First-principles data

compound & space group & system & theory & remark & result & observed \\
\hline
CaHBr (calcium hydride bromide) & P6$_{3}$/mmc & - & DFT-PBE & - & static dielectric constant κ 13.3 & - \\
elpasolite Rb$_{2}$KInF$_{6}$ & - & biaxial ε$_{∥}$ = +1.2%, (001) plane & DFT-PBEsol & - & average volume per atom 19.3 Å^3/atom & unstrained Rb2KInF6 (Fm-3m): volume = 18.78 Å³/atom (298 K, diffraction) \\
TiSiC$_{2}$ & P3m1 & - & DFT (LDA) & doubtful & electron effective mass m* 0.81 m₀ & - \\
ZrPtS$_{4}$ & P3m1 & - & MACE-MPA-0+D3(BJ) (machine-learned potential) & - & frequency of the lowest Γ-point optical mode (negative values denote imaginary frequencies) 22.10 cm-1 & - \\
InGaAsP & Pmm2 & - & MACE-MPA-0 (machine-learned potential) & - & frequency of the lowest Γ-point optical mode (negative values denote imaginary frequencies) 72.09 cm-1 & - \\
ordered Ge$_{0.75}$Si$_{0.25}$ & P3m1 & - & DFT-r2SCAN & - & heat of formation 0.03 eV per atom & - \\
scacchite (manganese chloride) & - & - & PBE+D2 & not the ground state & average volume per atom 22.7 Å^3/atom & - \\
Ti$_{5}$NbC$_{3}$N$_{3}$ & P3m1 & uniaxial ε_[1$\bar{1}$00] = -3%, ε$_{⊥}$ = 0 & DFT-PBE & - & D(E) averaged from about 0.4 eV below to about 0.4 eV above E$_{F}$ 0.320 states/eV per atom; energy relative to the unstrained structure 15.73 meV atom⁻¹; uniaxial stress σ (positive in tension) -17.04 GPa & - \\
FeCoPt & I4mm & using the FeCoNi cell parameters & DFT (LDA) & - & net spin moment 0.98 μ_B/atom & - \\
Ag$_{2}$NiSn & Fm$\bar{3}$m & - & DFT-PBE & - & heat of formation 0.17 eV per atom & - \\
ZrTa$_{2}$Si$_{6}$ & C222 & - & SevenNet-l3i5 (machine-learned potential) & - & average volume per atom 15.3 Å^3/atom & - \\
LuSi$_{2}$NbO$_{8}$ & I$\bar{4}$m2 & - & MACE-MPA-0+D3(BJ) (machine-learned potential) & - & incompressibility 211 GPa & - \\
Bi$_{2}$Te$_{2}$S & - & freestanding sheet, in-plane ε$_{xx}$ = ε$_{yy}$ = +1% & DFT-PBE & - & electron effective mass m* 0.09 m₀ & - \\
Li$_{2}$Ni$_{2}$BiO$_{6}$ & C222$_{1}$ & - & PBE+U & - & average volume per atom 11.3 Å^3/atom & - \\
zinc-blende ZnSe & F-43m & - & PBE+D3(BJ) & - & average volume per atom 22.5 Å^3/atom & volume = 22.55 Å³/atom (diffraction) \\
Zr$_{3}$Si$_{3}$N$_{8}$ & P$\bar{6}$ & using the Ge$_{3}$Si$_{3}$N$_{8}$ cell parameters & HSE06@PBE & - & theoretical E$_{g}$ (direct) 2.114 eV & - \\
ordered Zr$_{0.5}$Ti$_{0.5}$O$_{2}$ & Cmmm & biaxial ε$_{∥}$ = -2.4%, (100) plane & optB88-vdW & - & theoretical E$_{g}$ (direct) 2.277 eV & unstrained Zr0.5Ti0.5O2 (alloy, Pbcn): band gap = 3.65 eV (diffuse reflectance at room temperature) \\
CoTiNiAl & Pmmm & on the lattice of CoPtNiAl & DFT-PBEsol & - & D(E) averaged from about 0.2 eV below to about 0.2 eV above E$_{F}$ 0.907 states/eV per atom; Fermi velocity averaged over the Fermi surface 2.909 10⁵ m/s; maximum spin magnetic moment on a single atom 0.000 Bohr magnetons; Drude ħω_p (rms average over x, y and z) 4.679 eV; product of resistivity and electron mean free path, averaged over directions 8.005 10⁻¹⁶ Ω m² & - \\
CaPtCdSn & Amm2 & +1.5% biaxial strain in the (010) plane & DFT-PBEsol & - & lattice parameter a 7.884 Å; unit cell dimension b 4.313 Å; lattice parameter c 10.48 Å; theoretical density 8.691 g/cc; average distance from each atom to its closest neighbor 2.814 Å; minimum first-shell distance around Sn 2.719 Å & - \\
CoO (cobalt monoxide) & R$\bar{3}$m & - & DFT-r2SCAN & - & net spin moment 0.00 μ_B/atom & - \\
Pb4SSeTe2 & C2/m & -0.75% axial strain in the [100] direction & DFT (LDA) & doubtful & electron effective mass m* 0.11 m₀ & - \\
YAlO$_{3}$ (yttrium orthoaluminate) & R$\bar{3}$c & - & DFT-PBEsol & - & theoretical density 5.417 g/cc; average distance from each atom to its closest neighbor 1.956 Å; lattice parameter a 5.257 Å; lattice parameter c 12.60 Å; Y-site bond length averaged over the 3 nearest neighbours 2.230 Å & YAlO3 (orthorhombic, Pnma): density = 5.35 g/cm³ (single crystal, undoped) \\
Cd5ZnS3Se3 & P3m1 & - & PBE+rVV10L & - & harmonic average of the effective mass of holes over crystal directions 0.276 m₀ & - \\
PtNi$_{2}$ & P$\bar{3}$m1 & - & MACE-MPA-0 (machine-learned potential) & - & average volume per atom 12.9 Å^3/atom & - \\
LuInO$_{3}$ & R$\bar{3}$c & - & SCAN & doubtful: it includes the strain energy of another functional's geometry & heat of formation -2.70 eV per atom & - \\
Ti2CN & P4/mmm & +0.8% uniaxial strain along [100] & PET-MAD-S 1.6 (machine-learned potential) & - & average volume per atom 9.9 Å^3/atom & - \\
wurtzite cadmium sulphide & - & biaxial ε$_{∥}$ = -2.4%, (11$\bar{2}$0) plane & DFT-PBEsol & - & theoretical electronic band gap 1.09 eV & unstrained CdS (P63mc): band gap = 2.42 eV \\
CaSrTi2O6 & Amm2 & - & DFT-r2SCAN & - & harmonic average of the effective mass of holes over crystal directions 1.240 m₀ & - \\
Bi2ScAlO6 & P4/mmm & at 8 GPa & DFT-PBE & - & average volume per atom 11.7 Å^3/atom & - \\
MgZn$_{2}$O$_{3}$ & P3m1 & under an applied pressure of 6 GPa & GW (G₀W₀@PBE) & - & theoretical E$_{g}$ (direct) 2.769 eV & MgZn2O3 (alloy, P63mc): band gap = 3.99 eV (film, optical transmission) \\
PtAuNiAl & Pmmm & at 9 GPa & EAM (force field) & - & average volume per atom 13.9 Å^3/atom & - \\
AlSb (aluminum antimonide) & - & biaxial ε$_{∥}$ = -1.2%, (111) plane & DFT-PBEsol & doubtful & electron effective mass m* 0.36 m₀ & unstrained AlSb (zincblende, F-43m): electron mass = 0.39 m_e (X minimum) \\